Computed values

formula, symmetry, functional, cell volume per atom [Å^3/atom], experiment
Ca2Cu3, "P-3m1, no. 164", vdW-DF-cx, 23.0, -
Ti3CoRu2Si3, "Amm2, no. 38", r2SCAN meta-GGA, 13.7, -
Ni5Cu2, "C2/m, no. 12", EAM (force field), 11.1, -
hexagonal Laves phase NbCr2, -, DFT (PBEsol), 13.5, NbCr2 (Fd-3m): volume = 14.13 Å³/atom (diffraction)
Ca4Rh4SnSi2GeN4, "Pm, no. 6", HSE03, 16.6, -
ordered Ba0.75Ca0.25Se, "Cmmm, no. 65", HSE06 hybrid DFT, 33.9, -
HfAuZn4, P6/mmm, DFT (PBEsol), 15.5, -
BaAu3Ge, "I4mm, no. 107", DFT (PBEsol), 22.7, -
Nb3Co, "Pm-3n, no. 223", WC, 15.8, -
Sn3Si2GeN8, "Cm, no. 8", HSE06 hybrid DFT, 10.9, -
HgMg2SeSTe, "Cm, no. 8", r2SCAN meta-GGA, 28.0, -
TaPd2Cu, "P4/mmm, no. 123", DFT (PBEsol), 14.4, -
Cd2ZnSe2Te, "Cm, no. 8", DFT (PBEsol), 28.2, -
Hf4N5, I4/m, MACE-MPA-0 (machine-learned potential), 12.7, -
SrCuMnGe2, "I-4m2, no. 119", DFT (PBEsol), 18.4, -
Zr2NiGeSi, "C2/m, no. 12", DFT (PBEsol), 16.1, -
ScHf2Si2, P4/mbm, MACE-MPA-0 (machine-learned potential), 18.1, -
VFe2C, Pna21, SevenNet-0 (machine-learned potential), 10.0, -
RbLiZnO2, "I-4m2, no. 119", DFT-LDA, 13.2, -
Mg4IrPtIn2, "P-6m2, no. 187", DFT (PBEsol), 19.2, -
Mg4In4Sn, "I4/mmm, no. 139", r2SCAN+SOC, 23.5, -
Hf2TaSSe5, "Cm, no. 8", rVV10, 24.2, -
InGaAs2, Cmmm, HSE06 hybrid DFT, 27.0, -
HfZrIr2W2, "Imm2, no. 44", MACE-MPA-0 (machine-learned potential), 17.5, -
Sr2PdCuAs2, "Amm2, no. 38", DFT (PBEsol), 22.6, -
Cu3Sn, I4/mmm, r2SCAN+SOC, 14.0, "Cu3Sn (Cmcm): volume = 14.29 Å³/atom (293 K, diffraction)"
Ba3SrZn8Al2Sn6, "Fmm2, no. 42", PET-MAD-S 1.6 (machine-learned potential), 24.3, -
NaLi2WO3F3, "R3, no. 146", DFT (PBEsol), 11.3, -
Cr2MoS2Se4, "P3m1, no. 156", rVV10, 19.7, -
rosiaite-type lead metaantimonate, -, MACE-MPA-0 (machine-learned potential), 15.3, volume = 14.54 Å³/atom (diffraction)
ZrTi6Si4, "R-3m, no. 166", r2SCAN meta-GGA, 16.0, -
PdAu5InSb, "Amm2, no. 38", DFT-LDA, 17.7, -